r2SCAN+U gives σ-Ni2P2O7 a B0 of 137 GPa.
r2SCAN meta-GGA gives ye'elimite (Ca4Al6O12(SO4)) (I-43m) a modulus of elasticity in shear of 28 GPa and an E-modulus of 77 GPa.
vdW-DF-cx gives the bismuth indium telluride Bi2In2Te5 (P-3m1) a ρ of 7.44 g/cc, an E_hull (compound itself excluded from the hull) of 50 meV/atom and a DOS(EF) of 0.46 per eV per atom.
r2SCAN+U predicts that the nickel manganese scandium oxide NiMnSc2O6 (R3) has an E_form of -2.7 eV per atom.
r2SCAN meta-GGA gives the (130) face of rubidium gadolinium copper telluride RbGd2CuTe4 (Cmcm) an ionization energy of 4.5 eV.
r2SCAN+rVV10 predicts that Ho3O4Cl (Cmcm) has a modulus of elasticity in shear of 33 GPa and an E-modulus of 92 GPa.
derived from r2SCAN and from the RPA on formation and cohesion (on r2SCAN's orbitals) gives Ni6Ge2B (P-62m) a heat released on formation per unit volume in the random phase approximation of 4.05 kJ/cm³.
r2SCAN+DMFT at 600 K gives the zinc chromium fluoride ZnCrF5 (C2/c) (double counting: following, bands: r2scan, kelvin: 600) a relative spectral weight of the magnetic ions at the poorer edge of that gap of 87 %.
r2SCAN meta-GGA gives Ag2CdGeTe4 (I-4) a volume per atom of 32 Å³ per atom.
r2SCAN meta-GGA gives intermetallic Co5Sn7 (I4mm) a volume per atom of 18 Å³ per atom.
spin-polarised G0W0@HSE06 (with r2SCAN+U's spin-orbit coupling added) predicts that the lithium manganese vanadium oxide LiMnVO4 (Cmcm) has an exchange splitting of the conduction band minimum from G0W0 on top of HSE06 including spin-orbit coupling of 0.00 eV, a HSE06+G0W0 band gap with spin-orbit coupling of 4.13 eV and an energy of the lowest unoccupied d state above the CBM (G0W0 on HSE06, with SOC) of 0.00 eV.
r2SCAN meta-GGA predicts that the magnesium aluminum chromium sulfide MgAlCrS4 (Imma) has a ρ of 2.92 g/cc, an E_hull (compound itself excluded from the hull) of 5 meV/atom and an E_coh per atom of 4.26 eV per atom.
r2SCAN meta-GGA gives TaCo2Pd (R-3m) a computed bandgap of 0.0 eV.
derived from r2SCAN and from diffusion Monte Carlo on cohesion (with LDA's fixed nodes) predicts that Gd2S3-type Sc2O3 has a cohesive energy per unit volume from diffusion Monte Carlo of 0.665 eV/Å³.
r2SCAN meta-GGA gives the intermetallic MnRh4Sn6 (131) surface (I-42m) a specific surface energy of 1.2 J/m².
derived from r2SCAN and from AFQMC on cohesion (with the RPA's size correction) gives LiCa4B3N6 (Im-3m) a cohesive energy per unit volume (AFQMC) of 0.4186 eV/Å³.
r2SCAN meta-GGA predicts that ThO2 (Fm-3m) has a ρ of 9.98 g/cc, an E_hull (compound itself excluded from the hull) of -367 meV/atom and an E_coh per atom of 8.07 eV per atom. When it is measured, the density is 10 g/cm³ (face-centered cubic, 298 K, x-ray) and the cohesive energy is 8.022 eV per atom (heats of formation).
r2SCAN meta-GGA predicts that the ordered CuBSe1.5S0.5 (30-1) surface (C2) has a specific surface energy of 0.4 J/m².
r2SCAN meta-GGA gives ScGa(BO3)2 (R-3) a B0 of 194 GPa.
r2SCAN+rVV10 predicts that the barium calcium phosphide Ba2CaP2 (Ibam) has a ρ of 3.78 g/cc, an E_hull (compound itself excluded from the hull) of 23 meV/atom and an E_coh per atom of 4.04 eV per atom.
the RPA on the bulk modulus (on r2SCAN's orbitals) gives ordered Hf0.75Ti0.25N (R-3m) a B_RPA of 273 GPa.
r2SCAN meta-GGA predicts that the manganese nitride MnN (F-43m) has a modulus of elasticity in shear of 38 GPa and an E-modulus of 107 GPa.
r2SCAN meta-GGA predicts that MgCr2O4 (Fd-3m) has a bulk modulus of 188 GPa, a modulus of elasticity in shear of 75 GPa and an E-modulus of 198 GPa. Experimentally, it has a bulk modulus of 189.6 GPa (with its pressure derivative fixed at 4, by X-ray diffraction, on a single crystal).
r2SCAN+U+rVV10 gives the copper molybdenum oxide Cu6MoO8 (R-3) a maximum local magnetic moment of 1.29 μ_B, a μ_0M_s of 0.00 T and an energy gain of the FM state over the most stable alternative spin configuration of -51 meV per magnetic atom.